zinc telluride (ZnTe) was studied in r²SCAN (remark: without LO-TO splitting), where its ω$_{max}$(Γ) equals 176 cm^-1. When it is measured, the highest zone-centre phonon is 177 cm⁻¹ (zinc blende, single crystal, 300 K, off-resonance Raman). Within HSE06+D3, ilmenite FeTiO3 (R-3) (remark: D3 may have made this false) is found to have a net spin moment of 0.8 Bohr magnetons per atom. titanium aluminum carbide 312 (Ti$_3$AlC$_2$) (P6$_3$/mmc, #194) was studied in revPBE, where its a equals 3.093 Å and its c lattice constant equals 18.763 Å. In the lab, it shows a = 3.078, c = 18.579 Å (312 MAX phase, polycrystal, XRD Rietveld refinement). lead fluorobromide (PbBrF) (P4/nmm, #129) was studied in rVV10, where its E$_{form}$ equals -1.8 eV/atom.